Simulation summary

AgYSi [P-62m] by PBEsol => cell length a 6.941 angstrom, lattice parameter c 4.157 angstrom, ρ_calc 6.460 g/cm³, average nearest-neighbour interatomic distance 2.745 angstrom, shortest interatomic distance d_min 2.656 angstrom
TiNbSi4 [Pmma], (100) surface, 3.6 Å film by PET-MAD-S 1.6 (machine-learned potential) => specific surface energy 1.74 J/m^2
NiSi [Pmmn], (001) surface, 18.7 Å film by PBEsol => average nearest-neighbour interatomic distance 2.329 angstrom, slab thickness between the outermost nuclei 17.22 angstrom, shortest interatomic distance d_min 2.322 angstrom
corundum-type Lu2S3, (0001) slab, 6.0 Å film by AM05 => ionization energy 4.40 eV
Pt3PdGeSi3 [Pm] by LDA (remark: doubtful: it includes the strain energy of another functional's geometry) => mixing energy relative to Pt4GeSi3 and Pd4GeSi3 in the Pm structure -14.98 meV atom⁻¹
AlN [Fm-3m] by PBEsol => volume 8.3 Å^3/atom [measured: AlN (P63mc): volume 10.43 Å³/atom (diffraction)]
Bi2Te3, sheet by HSE06@PBE => calculated max. energy gap near E_F 1.456 eV, calculated energy gap between occupied and unoccupied states 1.456 eV
ordered AlAs0.2Sb0.8 [R3m] by PET-OMat-S (machine-learned potential) => stiffness matrix element C44 25.92 GPa
TaWS4 [P-3m1], Br substituting for S (site 4 of 4), 1 in 24 by vdW-DF-C09 (remark: doubtful: it includes the strain energy of another functional's geometry) => ΔE_sub -0.04 eV
chalcopyrite InCuSe2 [I-42d], (110) slab, 8.2 Å film by LDA (remark: doubtful: it includes the strain energy of another functional's geometry) => specific surface energy 0.52 J/m^2
SnGe2O6 [C2/c] by HSE03 => calculated energy gap 3.89 eV
AlNi [R-3m] by PBEsol => cell length a 4.047 angstrom, lattice parameter c 4.961 angstrom, ρ_calc 6.065 g/cm³, average nearest-neighbour interatomic distance 2.479 angstrom, avg. distance from Ni to its 8 NNs 2.479 angstrom [measured: AlNi (Pm-3m): density 5.86 g/cm³]
ZnMgH4Se2O10 [P-1] by MACE-MPA-0 (machine-learned potential) => G_VRH 24.10 GPa, Young's modulus E in the Hill approximation 62.03 GPa, highest Γ-point phonon frequency of the simulation cell 3156 cm-1, mixing energy relative to MgH2SeO5 and ZnH2SeO5 in the C2/c structure -0.940 meV atom⁻¹, ν_H 0.287, longitudinal wave velocity of the polycrystalline aggregate 4.910 km/s
CaF2 [Pnma], (001) slab, 7.0 Å film by PET-MAD-S 1.6 (machine-learned potential) => specific surface energy 0.62 J/m^2 [measured: CaF2 (fluorite, Fm-3m): surface energy 0.45 J/m² (controlled cleavage)]
C11b WSi2, (001) slab, 11.7 Å film by LDA => calculated energy gap 0.00 eV [measured: WSi2 (hexagonal, P6222): band gap 0.4 eV (film, resistivity vs temperature)]
Ta2HfC3 [P-3m1], neutral V(Ta), 24-atom cell by PBEsol => N(E) within ~0.4 eV of E_F 0.253 states/eV per atom
β1-ZnPd, (101) slab, 8.9 Å film by LDA => work function 5.02 eV
Al2ScInN4 [Pm] by LDA => volume 12.3 Å^3/atom
In2CS [R3m], (11-20) slab, 7.7 Å film by PBE => specific surface energy 0.73 J/m^2
GeTe [Pnma], (001) slab, 4.3 Å film by PBE => ionization energy 4.58 eV
SnSi2Ge3 [Imm2], (010) slab, 6.1 Å film, hydrogen-capped by GLLB-SC => calculated minimum vertical band gap 1.702 eV
ZnK4P2 [R-3m], (11-20) slab, 8.5 Å film by HSE06@PBE => ionization energy 3.21 eV
NaLiGaH2 [I4mm] by PET-OMat-S (machine-learned potential) => incompressibility 30 GPa
fcc Ca [Fm-3m] by PBE => cell length a 5.527 angstrom, ρ_calc 1.577 g/cm³, average nearest-neighbour interatomic distance 3.908 angstrom, avg. distance from Ca to its 12 NNs 3.908 angstrom [measured: a = 5.588 Å (ccp, 298 K, average of several determinations), density 1.55 g/cm³ (fc cubic, 293 K)]